crystal; symmetry; system; functional; remark; result; expt.
wurtzite CdS; P63mc; +1% uniaxial strain along [0001]; DFT (PBEsol); -; average volume per atom 25 Å³/atom; unstrained CdS (P63mc): volume 25.12 Å³/atom (diffraction)
Ti2NiAl3; R-3m; -; PET-OMat-S (machine-learned potential); -; incompressibility 127 GPa; -
Al2In2PAsSb2; Fmm2; +2% [100] uniaxial strain, lateral dimensions fixed; HSEsol; -; minimum optical phonon frequency ω_min at the Γ point (imaginary modes negative) 65.68 cm-1; -
In2S2BrI; Cm; -; r2SCAN+D3(BJ); without LO-TO splitting; highest-frequency Γ mode without LO–TO splitting 316 cm-1; -
Cu2Ga2SeS3; C2; -; HSEsol; -; average volume per atom 19 Å³/atom; -
BaVN3; Cmcm; -; PET-OMat-S (machine-learned potential); -; heat of formation -0.9 eV per atom; -
NiO; P4_2/mmc; -; PBEsol+DMFT; -; "long-time d-shell moment in the paramagnet (maximum over sites) 1.805 μ_B; highest instantaneous on-site magnetic moment of the d electrons 1.860 μ_B"; -
In2GaAl2P5; I-4m2; -; MACE-MPA-0 (machine-learned potential); -; minimum optical phonon frequency ω_min at the Γ point (imaginary modes negative) 60.10 cm-1; -
AgAl4; I4/m; -; DFT (PBEsol); -; average volume per atom 16 Å³/atom; -
Sr2Au4ZnAgAl4; C2/m; -; BEEF-vdW; -; DOS within ~0.4 eV of E_F 0.357 states/eV per atom; -
CsS; Immm; -; SCAN+rVV10; -; theoretical smallest direct gap 2.173 eV; -
ordered Sr0.75Ba0.25S; P4/mmm; -; MACE-MPA-0+D3(BJ) (machine-learned potential); -; minimum optical phonon frequency ω_min at the Γ point (imaginary modes negative) 52.81 cm-1; -